At the B3LYP level, Ga4SnO8 (C2/m) shows a calculated direct gap Eg,dir of 4.351 eV.
According to DD-r²SCANH, delafossite ScCuO2 (R-3m) has a calculated direct gap Eg,dir of 3.901 eV. Experimentally, it has an optical gap of 3.88 eV (3-layer polytype, powder, UV-vis absorption spectra).
According to PBEsol+D3(BJ), MgIn2Se4 (No. 111) has a calculated direct gap Eg,dir of 1.051 eV.
According to r2SCAN, ordered Cd0.2Zn0.8Se0.8Te0.2 (No. 160) (under biaxial strain of +1.6% in the (11-20) plane) (remark: doubtful: the gap is so narrow that the bands may be crossed or inverted) has a calculated direct gap Eg,dir of 0.045 eV.
According to LDA, Cs2TeN2 (No. 166) has a calculated direct gap Eg,dir of 1.299 eV.
At the HSE06 level, ordered Ge0.5Si0.5O2 (No. 9) shows a calculated direct gap Eg,dir of 6.534 eV.
According to HSE06, GaAl3AsSb3 (Amm2) (at 4 GPa) has a calculated direct gap Eg,dir of 0.664 eV.
At the DD-RSH-CAM level, ordered Sc0.25Ga0.25Al0.5N (No. 8) (-3% axial strain in the [001] direction) shows a calculated direct gap Eg,dir of 5.189 eV.
According to HSE06, ordered Mg0.4Zn0.6O (No. 8) (constrained to the Cd2Zn3O5 lattice) has a calculated direct gap Eg,dir of 2.864 eV. When Mg0.4Zn0.6O (alloy, wurtzite, P63mc) is measured, the optical gap is 4.35 eV (film, 298 K, direct-gap plot, excitonic edge, barrier layer, optical transmittance).
At the HSE06 level, BaZrO3 (I4/mcm) (-1.5% biaxial strain in the (001) plane) shows a calculated direct gap Eg,dir of 4.969 eV. Measurements on unstrained BaZrO3 (cubic perovskite, Pm-3m) find a smallest direct gap of 4.86 eV (UV-visible transmittance).
According to LAK, ordered In0.25Al0.75P0.75Sb0.25 (No. 25) (constrained to the GaAl3P3Sb lattice) has a calculated direct gap Eg,dir of 1.507 eV.
According to AM05, HfSe2 (No. 29) has a calculated direct gap Eg,dir of 1.121 eV. Measurements on HfSe2 (1T, P-3m1) find a smallest direct gap of 2.02 eV (reflectivity).
At the PBEsol+D3(BJ) level, In5P4Sb (I-4m2) shows a calculated direct gap Eg,dir of 0.210 eV.
According to r²SCAN-L, InGaSSe (Cm) has a calculated direct gap Eg,dir of 1.818 eV.
At the r2SCAN level, Cu2CdGeSe2S2 (No. 1) shows a calculated direct gap Eg,dir of 0.467 eV.
At the evGW@r²SCAN level, CsRbAgSb (Ama2) (-1.5% biaxial strain in the (001) plane) shows a calculated direct gap Eg,dir of 2.365 eV.